Simulation summary

compound  space group  case  experiment  theory  remark  result
Ga3AlN2As2  #35  under biaxial strain of -2% in the (001) plane  -  DFT (PBEsol)  -  density of states within about 0.2 eV of the Fermi level 0.168 states/eV per atom; energy relative to the unstrained cell 5.567 meV/atom; mean in-plane stress, positive in tension -2.937 GPa
zinc-blende GaAs  F-43m  -  band gap 1.42 eV (zincblende, 300 K, spectroscopic ellipsometry)  DFT (PBEsol)  doubtful: the gap is so narrow that the bands may be crossed or inverted  calculated band gap 0.08 eV